Task: estimate the PBEsol+D3(BJ) result for Ga3PAs2 (P3m1).
Answer: Debye temperature from elastic constants 360.2 K

Task: estimate the GGA-PBEsol result for B2Te5 (I4/m).
Answer: Debye temperature from elastic constants 225.1 K

Task: estimate the PET-OMat-S (machine-learned potential) result for NiLiSSe (P3m1).
Answer: Debye temperature from elastic constants 340.3 K

Q: What does MACE-MPA-0 (machine-learned potential) give for ferroelectric orthorhombic HfO2?
A: The Debye temperature from elastic constants is 470.7 K.
Experimentally, HfO2 (P21/c) has a Debye temperature of 484 K (polycrystal, from elastic constants, from sonic-resonance elastic moduli).